DFT results

Calculations on Mg2HgZnTe4 (space group Cm) with DFT (PBEsol) yield a hole mass (harmonic mean over directions) of 0.280 m_e, a shear modulus (Hill average) of 13.65 GPa and a Young's modulus (Hill average) of 36.79 GPa. Calculations on GaAl2As3 (space group P3m1) with DFT (PBE) yield a hole mass (harmonic mean over directions) of 0.163 m_e. With DFT (PBEsol), we obtain for Rb2NaAgTi2O6 (space group C2) (+6.75% shear strain between [001] and [010]) (remark: doubtful) a hole mass (harmonic mean over directions) of 3.827 m_e. Calculations on ordered Mg0.5Zn0.5O (space group #166) with DFT (PBEsol) yield a hole mass (harmonic mean over directions) of 1.169 m_e. Calculations on CsGeCl3 (space group Pm-3m) (on the lattice of CsGeBr3) with SCAN yield a hole mass (harmonic mean over directions) of 0.173 m_e. Calculations on Ga4AlP5 (space group I-4) (on the lattice of Ga4AlAs5) with DFT (PBEsol) yield a hole mass (harmonic mean over directions) of 0.175 m_e. With DFT (PBE), we obtain for beta-magnesium arsenide (space group #164) ((10-10) biaxial strain, ε = -2%) a hole mass (harmonic mean over directions) of 0.178 m_e. Calculations on VF2 (space group P42/mnm) (+1% biaxial strain in the (001) plane) with WC yield a hole mass (harmonic mean over directions) of 3.067 m_e, a largest spin moment on one atom of 2.222 μB, an energy relative to the unstrained cell of 1.005 meV/atom and a mean in-plane stress, positive in tension of 1.386 GPa. With DFT (PBEsol), we obtain for Cd2ZnTe3 (space group I-4m2) (-3% uniaxial strain along [001], other dimensions held) a hole mass (harmonic mean over directions) of 0.166 m_e, an energy relative to the unstrained cell of 5.949 meV/atom and a uniaxial stress, positive in tension of -1.833 GPa. Calculations on LiAlH4 (lithium aluminum hydride) (space group #88) (-1% axial strain in the [001] direction) with DFT (PBEsol) yield a hole mass (harmonic mean over directions) of 0.995 m_e, an energy relative to the unstrained cell of 0.221 meV/atom and a uniaxial stress, positive in tension of -0.578 GPa. With DFT (LDA), we obtain for SnMg4SiO8 (space group #156) (uniaxial strain ∥ [0001]: +1.5%, transverse dimensions constant) a hole mass (harmonic mean over directions) of 3.436 m_e, an energy relative to the unstrained cell of 2.422 meV/atom and a uniaxial stress, positive in tension of 4.664 GPa. With rev-vdW-DF2, we obtain for MoW3Se4Te4 (space group #6) (-1.2% axial strain in the [100] direction) (remark: doubtful) a hole mass (harmonic mean over directions) of 0.583 m_e. With GLLB-SC, we obtain for a sheet of HfZrSe4 (+2.4% uniaxial strain in its plane, at right angles to a shortest lattice vector) a hole mass (harmonic mean over directions) of 0.211 m_e. Calculations on PdK2C2 (space group #164) with DFT (PBEsol) (remark: doubtful) yield a hole mass (harmonic mean over directions) of 0.739 m_e. With GFN1-xTB (tight binding), we obtain for ordered Hf0.25Ti0.75O2 (space group #12) (+0.75% axial strain in the [001] direction) a hole mass (harmonic mean over directions) of 0.817 m_e, an energy relative to the unstrained cell of 0.209 meV/atom and a uniaxial stress, positive in tension of 0.937 GPa. With DFT (PBEsol), we obtain for CuAu-type In0.5Ga0.5P a hole mass (harmonic mean over directions) of 0.161 m_e. Calculations on Nb2O5 (niobium pentoxide) (space group #55) (-0.5% axial strain in the [010] direction) with DFT (r2SCAN) (remark: doubtful: two programs disagree under PBEsol) yield a hole mass (harmonic mean over directions) of 4.128 m_e. Measurements on TiS3 (P21/m) find a hole mass of 0.95 m_e (along b, nano-ARPES). With GFN1-xTB (tight binding), we obtain for TiS3 (titanium trisulfide) (space group #11) (remark: doubtful) a hole mass (harmonic mean over directions) of 1.369 m_e. Calculations on BaPbSn2O6 (space group P4/mmm) with DFT (PBEsol) (remark: doubtful) yield a hole mass (harmonic mean over directions) of 1.401 m_e. With BLYP, we obtain for ordered NaBr0.75Cl0.25 (space group #221) (under 0.5 GPa pressure) a hole mass (harmonic mean over directions) of 1.143 m_e. With DFT (PBE), we obtain for Pb2InNbO6 (space group Amm2) (+2% biaxial strain in the (100) plane, other dimensions held) a hole mass (harmonic mean over directions) of 0.842 m_e, an energy relative to the unstrained cell of 4.288 meV/atom and a mean in-plane stress, positive in tension of 2.445 GPa. With DFT (LDA), we obtain for ScB4N5 (space group R3m) a hole mass (harmonic mean over directions) of 0.752 m_e. With AM05, we obtain for CdMgV2O7 (space group C2) (remark: doubtful) a hole mass (harmonic mean over directions) of 2.308 m_e. Calculations on CdSnO3 (cadmium metastannate) (space group #155) with DFT (PBEsol) (remark: doubtful) yield a hole mass (harmonic mean over directions) of 1.624 m_e. With DFT (LDA), we obtain for spinel cadmium aluminate (+1.6% axial strain in the [001] direction) a hole mass (harmonic mean over directions) of 0.945 m_e, an energy relative to the unstrained cell of 0.914 meV/atom and a uniaxial stress, positive in tension of 1.810 GPa. With DFT (r2SCAN), we obtain for ordered Mg0.2Hg0.8S (space group #82) a hole mass (harmonic mean over directions) of 0.207 m_e. With DFT (PBEsol), we obtain for Hg3AsSe4I (space group P63mc) (at 3 GPa) a hole mass (harmonic mean over directions) of 0.906 m_e. With DFT (PBE), we obtain for SnZrCa2O6 (space group #38) (remark: doubtful) a hole mass (harmonic mean over directions) of 1.652 m_e. Calculations on ordered Hf0.75Zr0.25O2 (space group #115) with BLYP (remark: doubtful) yield a hole mass (harmonic mean over directions) of 1.232 m_e. With r²SCAN+D3(BJ), we obtain for PaOBr3 (protactinium oxytribromide) (space group #12) (remark: doubtful) a hole mass (harmonic mean over directions) of 2.194 m_e. With DFT (PBEsol), we obtain for beta-tridymite silica (space group #194) (-2.4% axial strain in the [11-20] direction) (remark: doubtful) a hole mass (harmonic mean over directions) of 1.485 m_e. Calculations on WMo3S5Se3 (space group Cm) (+1.6% biaxial strain in the (100) plane) with GFN1-xTB (tight binding) yield a hole mass (harmonic mean over directions) of 1.292 m_e.